Simulation summary

DFT (LDA) gives rhombohedral ordered Sn0.5Ge0.5 in R-3m a Fermi-level density of states of 0.187 states/eV per atom.
DFT (LDA) gives ZnO a calculated electronic band gap of 0.66 eV. In the lab, ZnO (P63mc) shows a band gap of 3.28 eV (powder, 300 K, photoluminescence).